compound & symmetry & case & functional & volume [Å³/atom] & expt. \\
\hline
ordered Ga0.5Al0.5 & No. 12 & - & MACE-MPA-0 (machine-learned potential) & 17.3 & - \\
WC-type tantalum carbide & - & - & revPBE & 11.7 & TaC (Fm-3m): volume 11.04 Å³/atom (diffraction) \\
ScInGaAlS6 & R3 & -1.5% biaxial strain in the (11-20) plane & PET-OMAD-S+D3(BJ) (machine-learned potential) & 18.5 & - \\
Te & Pm-3m & at 4 GPa & AM05 & 29.5 & Te (P3121) at ambient pressure: volume 34.00 Å³/atom (diffraction) \\
In2Ga2SbAs3 & Pm & - & PBEsol & 26.9 & - \\
ordered Sc0.5In0.5N & No. 166 & +4.5% uniaxial strain parallel to [1-100] & PET-MAD-S 1.6 (machine-learned potential) & 12.2 & - \\
VGeAl & No. 43 & - & AM05 & 14.3 & - \\
NaCrO2 (sodium chromite) & No. 12 & - & r2SCAN & 10.1 & - \\
CoPt2NiGe4 & No. 6 & - & LDA & 14.3 & - \\
ZrSi2O6 & No. 21 & -2.4% (001) biaxial strain & rigid-ion Morse (force field) & 17.5 & - \\
NbW2ReS8 & No. 25 & -1.6% (010) biaxial strain & r²SCAN+D3(BJ) & 17.4 & - \\
CdO & Fm-3m & at 4 GPa & PBEsol & 12.7 & CdO (Fm-3m) at ambient pressure: volume 12.94 Å³/atom (diffraction) \\